According to r2SCAN, bismuth on the platinum site in monoclinic SnPtS3Se (space group C2/m, no. 12) (1 of 8 replaced) has a lattice constant a of 12.57 Å, a lattice constant b of 7.344 Å, a lattice constant c of 7.354 Å, a mean distance from the doped site to its 6 nearest neighbours of 2.775 Å and a change in volume per atom of 1.653 %.

According to PBEsol, orthorhombic yttrium selenide fluoride (space group Pnma, no. 62) has a lattice constant a of 11.36 Å, a lattice constant b of 4.046 Å and a lattice constant c of 5.555 Å. In experiments on it, a = 9.912, b = 4.08, c = 6.314 Å (diffraction, on the paper's own axes).

At the PBEsol level, CoCu3 (space group P-6m2) shows a lattice constant a of 2.484 Å, a lattice constant c of 8.304 Å, a density of 9.343 g/cm³, a mean distance to the nearest neighbour of 2.484 Å and a shortest distance between two atoms of 2.484 Å.

At the r2SCAN level, oxygen on the nitrogen site (next to 1 Al and 3 Ga) in rhombohedral ordered Ga0.5Al0.5N (space group R3m, no. 160) (1 of 16 replaced) shows a lattice constant a of 3.144 Å, a lattice constant c of 30.84 Å, a mean distance from the doped site to its 4 nearest neighbours of 1.981 Å and a change in volume per atom of 0.903 %.

According to PBEsol, Ni substituting for Fe in MnFeGa (space group I4mm) (11.1% Ni) (remark: doubtful) has a lattice constant a of 2.618 Å, a lattice constant c of 9.976 Å, a mean distance from the doped site to its 12 nearest neighbours of 2.509 Å and a change in volume per atom of 0.993 %.

According to r2SCAN, chlorine on the sulfur site in rhombohedral Y4SeS2 (space group R-3m, no. 166) (1 of 8 replaced) has a lattice constant a of 3.911 Å, a lattice constant c of 38.43 Å, a mean distance from the doped site to its 6 nearest neighbours of 2.838 Å and a change in volume per atom of 0.161 %.

According to r2SCAN, tetragonal Ta3W (space group P4/mmm, no. 123) has a lattice constant a of 4.615 Å and a lattice constant c of 3.265 Å.

At the r2SCAN level, Y5CS5 (space group P-1) shows a lattice constant a of 5.450 Å, a lattice constant b of 6.723 Å and a lattice constant c of 7.668 Å.

According to HSE06, CsCdTlCl6 (space group P312) has a lattice constant a of 6.857 Å, a lattice constant c of 7.796 Å, a density of 3.465 g/cm³, a mean distance to the nearest neighbour of 2.710 Å and a shortest distance between two atoms of 2.603 Å.

According to r2SCAN, Si5GeSn4 (space group Imm2) has a lattice constant a of 4.181 Å, a lattice constant b of 4.187 Å and a lattice constant c of 29.66 Å.

At the HSE06 level, YTaO4 (space group Pmn21) shows a lattice constant a of 3.545 Å, a lattice constant b of 7.901 Å, a lattice constant c of 5.461 Å, a density of 7.249 g/cm³, a mean distance to the nearest neighbour of 1.999 Å and a shortest distance between two atoms of 1.830 Å. In experiments on YTaO4 (phase not stated), the density is 7.5 g/cm³ (Nb-activated phosphor).

At the r2SCAN level, cubic RhPtCuAl (space group F-43m, no. 216) shows a lattice constant a of 5.969 Å.

At the r2SCAN level, Ge substituting for Al (next to 6 Al, 1 Cu, 1 Pt and 4 W) in W4PtCuAl10 (space group Fmmm) (1 in 20) shows a lattice constant a of 7.596 Å, a lattice constant b of 7.593 Å, a lattice constant c of 16.47 Å, a mean distance from the doped site to its 12 nearest neighbours of 2.795 Å and a change in volume per atom of 0.308 %.

According to r2SCAN, hexagonal ZrCuAl (space group P-62m, no. 189) has a lattice constant a of 6.574 Å, a lattice constant c of 3.967 Å, a density of 6.098 g/cm³, a mean distance to the nearest neighbour of 2.602 Å and a shortest distance between two atoms of 2.528 Å.

At the r2SCAN level, phosphorus on the arsenic site in tetragonal ZnIn2SnAs4 (space group I-42m, no. 121) (1 of 16 replaced) shows a lattice constant a of 5.977 Å, a lattice constant c of 11.96 Å, a mean distance from the doped site to its 4 nearest neighbours of 2.526 Å and a change in volume per atom of -0.663 %.

At the r2SCAN level, gold on the nickel site (site 3 of 4) in triclinic Ni5Sb2 (space group P-1, no. 2) (1 of 20 replaced) shows a lattice constant a of 5.495 Å, a lattice constant b of 6.099 Å and a change in volume per atom of 2.551 %.

At the r2SCAN level, Cu3VS2Te2 (space group Cmm2) shows a lattice constant a of 7.798 Å, a lattice constant b of 8.201 Å and a lattice constant c of 5.619 Å.

At the HSE06+D3 level, trigonal GeGaBiSe (space group P3m1, no. 156) shows a lattice constant a of 4.039 Å, a lattice constant c of 8.137 Å, a density of 6.216 g/cm³, a mean distance to the nearest neighbour of 2.518 Å and a mean distance from Se to its 3 nearest neighbours of 2.544 Å.

At the PBEsol level, N substituting for S (site 2 of 3) in Pb2SSe (space group Pm) (1 in 6) shows a lattice constant a of 5.974 Å, a lattice constant b of 5.975 Å, a lattice constant c of 9.446 Å, a mean distance from the doped site to its 6 nearest neighbours of 2.749 Å and a change in volume per atom of -2.253 %.

At the r2SCAN level, cubic Hf8PtAu15Al8 (space group F-43m, no. 216) shows a lattice constant a of 13.13 Å.

According to r2SCAN, monoclinic LaRhSi2 (space group P21/m, no. 11) has a lattice constant a of 4.519 Å, a lattice constant b of 4.128 Å, a lattice constant c of 8.376 Å, a density of 6.464 g/cm³, a mean distance to the nearest neighbour of 2.571 Å and a β of the conventional cell of 101.5 °.

According to r2SCAN, Sr2AuIn6 (space group P-3m1) (remark: doubtful: the k-mesh, or the interpolation on it, may be too coarse) has a lattice constant a of 6.678 Å and a lattice constant c of 6.311 Å.

At the r2SCAN level, orthorhombic Ta2Ni5 (space group Ibam, no. 72) shows a lattice constant a of 6.356 Å, a lattice constant b of 10.93 Å, a lattice constant c of 5.015 Å, a density of 12.49 g/cm³, a mean distance to the nearest neighbour of 2.437 Å and a shortest distance between two atoms of 2.390 Å.

According to HSE06, chalcopyrite cadmium germanium diphosphide has a lattice constant a of 5.765 Å and a lattice constant c of 10.83 Å. Measurements on it find a = 5.741, c = 10.775 Å.